According to GGA-PBEsol, In5AlP6 (P-4m2) has a lattice constant a of 4.109 Å, a lattice constant c of 17.40 Å, a density of 4.447 g/cm³, a mean distance to the nearest neighbour of 2.503 Å, a shortest distance from In to its first shell of neighbours of 2.536 Å and a longest distance from In to its first shell of neighbours of 2.545 Å.
According to GGA-PBEsol, Sc$_{2}$Y$_{2}$AlN$_{5}$ (R3m) ((0001) plane strained biaxially by +2.25%) has a volume of 12.2 Å³/atom.
According to PET-OMAD-S (machine-learned potential), Ag$_{3}$In$_{3}$AuSb (Pmm2) has a volume of 21.0 Å³/atom.
At the GGA-PBEsol level, LiCaSb (P4/nmm) shows an elastic Debye temperature of 308.5 K.
At the r²SCAN+rVV10 level, LuTaP$_{2}$Cl$_{2}$ (R$\bar{3}$m) (P = 6 GPa) shows a calculated band gap of 0.00 eV.
According to PET-MAD-S 1.6 (machine-learned potential), ScBN2 (R3m) (on the lattice of InBN2) has a lowest optical phonon at the zone centre (negative if imaginary) of -124.7 cm⁻¹.
At the r²SCAN level, Nb$_{3}$CN$_{2}$ (C2/m) shows a volume of 10.9 Å³/atom.
According to GGA-PBE, Sc$_{2}$CS (P3m1) ((0001) plane strained biaxially by -0.75%) has a calculated band gap of 1.26 eV.
At the HSE level, In$_{3}$P$_{2}$As (P3m1) shows a calculated smallest direct gap of 0.831 eV.
At the PET-OMat-S (machine-learned potential) level, Mo$_{3}$Sb$_{7}$ (Im$\bar{3}$m) (P = 3 GPa) shows a volume of 21.9 Å³/atom.
According to GGA-PBE, HfWO$_{5}$ (Pmm2) has a calculated band gap of 0.20 eV.
When unstrained CdSe (hexagonal, P63mc) is measured, the band gap is 1.7 eV. According to HSE06@PBE, hexagonal CdSe ((0001) plane strained biaxially by +1.6%) has a calculated band gap of 1.39 eV.
Experimentally, unstrained NbN (Fm-3m) has a shear modulus of 165 GPa (Voigt average of elastic constants measured by neutron scattering), a Young's modulus of 400 GPa (sound velocity), a C11 of 608 GPa (295 K, neutron scattering), a C12 of 134 GPa (295 K, neutron scattering), a C44 of 117 GPa (295 K, neutron scattering) and a Poisson's ratio of 0.26 (sound velocity). At the MACE-MPA-0 (machine-learned potential) level, NbN (Fm$\bar{3}$m) (in the ZrN lattice) shows a shear modulus (Hill average) of 41.99 GPa, a Young's modulus (Hill average) of 115.5 GPa, an elastic constant C11 of 298.3 GPa, an elastic constant C12 of 83.27 GPa, an elastic constant C44 of 19.64 GPa and a Poisson's ratio (Hill average) of 0.376.
Experimentally, BiScO3 (C2) has a volume of 13.73 Å³/atom (diffraction). At the GGA-PBEsol level, BiScO$_{3}$ (R3m) shows a volume of 14.5 Å³/atom.
At the GGA-PBEsol level, SnSi$_{5}$Ge$_{6}$ (Pmm2) (uniaxially strained by -0.75% along [010]) shows a volume of 22.4 Å³/atom.
At the r²SCAN level, ordered Cd$_{0.5}$Zn$_{0.5}$Te (Cm) ((001) plane strained biaxially by -3%) (remark: doubtful) shows an energy relative to the unstrained cell of 12.81 meV/atom.
At the MACE-MPA-0 (machine-learned potential) level, ordered Al$_{0.625}$In$_{0.125}$Ga$_{0.25}$Sb$_{0.25}$As$_{0.75}$ (Pm) (uniaxially strained by +1% along [010]) shows an energy relative to the unstrained cell of 0.585 meV/atom and a uniaxial stress, positive in tension of 0.728 GPa.
According to r²SCAN+rVV10, GeBi$_{2}$S$_{2}$Te$_{2}$ (R$\bar{3}$m) (remark: doubtful) has a calculated band gap of 0.00 eV.
According to r²SCAN, Sn$_{2}$Si$_{4}$C$_{5}$Ge (P3m1) ((10$\bar{1}$0) plane strained biaxially by +3.6%) has a lattice constant c of 17.51 Å, a density of 4.608 g/cm³, a mean distance to the nearest neighbour of 2.005 Å, a shortest distance from C to its first shell of neighbours of 1.894 Å, a longest distance from C to its first shell of neighbours of 2.293 Å and a strain normal to the (10-10) plane of -1.739 %.
At the SevenNet-0 (machine-learned potential) level, Mg3Zr2O7 (Cmc21) shows a bulk modulus of 136 GPa.
Measurements on Si0.5Ge0.5 (alloy, amorphous) find an optical gap of 1.45 eV (film, hydrogenated a-Si,Ge:H, about 50 at.% Ge, glow discharge, Tauc plot). At the HSE06@PBE level, ordered Si$_{0.5}$Ge$_{0.5}$ (R$\bar{3}$m) (uniaxially strained by +1% along [0001]) shows a calculated band gap of 0.91 eV.
According to SevenNet-0 (machine-learned potential), LiBPbO$_{4}$ (I$\bar{4}$) has a shear modulus (Hill average) of 26.68 GPa, a Young's modulus (Hill average) of 69.01 GPa, an elastic constant C11 of 98.54 GPa, an elastic constant C12 of 32.38 GPa, an elastic constant C13 of 43.71 GPa and an elastic constant C33 of 67.72 GPa.
According to PBE+D3(BJ), HfSiS (P4/nmm) (on the lattice of HfSiSe) (remark: doubtful) has a density of states within about 0.2 eV of the Fermi level of 0.128 states/eV per atom.
According to GGA-PBEsol, Ti$_{4}$RhAl$_{7}$ (Pmmm) has a volume of 15.4 Å³/atom.
According to HSEsol, MnMoN$_{2}$ (P$\bar{6}$m2) ((11$\bar{2}$0) plane strained biaxially by -1%) (remark: doubtful: the cells may be in different spin or electronic states, so their differences needn't come from the stated change) has a largest spin moment on one atom of 3.033 μB.
According to PET-OMat-S (machine-learned potential), CuCo$_{2}$MnGe$_{2}$ (P$\bar{3}$m1) has a volume of 12.4 Å³/atom.
At the GGA-PBE level, Mo$_{8}$N$_{5}$ (Cmmm) shows a calculated band gap of 0.00 eV.
According to GGA-PBE, HfNbSiGe (Pmmm) has a density of 8.908 g/cm³, a mean distance to the nearest neighbour of 2.667 Å, a lattice constant a of 3.764 Å, a lattice constant b of 4.814 Å, a lattice constant c of 7.657 Å and a mean distance from the Nb site to its 12 nearest neighbours of 2.916 Å.
At the GGA-PBE level, InCuNiSn (Pmn2$_{1}$) shows a density of 8.324 g/cm³, a mean distance to the nearest neighbour of 2.632 Å, a lattice constant a of 4.214 Å, a lattice constant b of 5.078 Å, a lattice constant c of 6.634 Å and a mean distance from the In site to its 12 nearest neighbours of 3.008 Å.
According to GGA-PBE, V3Sn (P63/mmc) (on the lattice of Ti3Sn) has a density of states within about 0.2 eV of the Fermi level of 1.416 states/eV per atom.
According to PBE0@PBE, CdHf$_{3}$O$_{4}$H$_{6}$ (Fm$\bar{3}$m) (P = 12 GPa) has a calculated band gap of 4.31 eV.
According to PET-OMat-S (machine-learned potential), L12 Pt$_{3}$Ag ((110) plane strained biaxially by +0.5%) has a lowest optical phonon at the zone centre (negative if imaginary) of 108.2 cm⁻¹.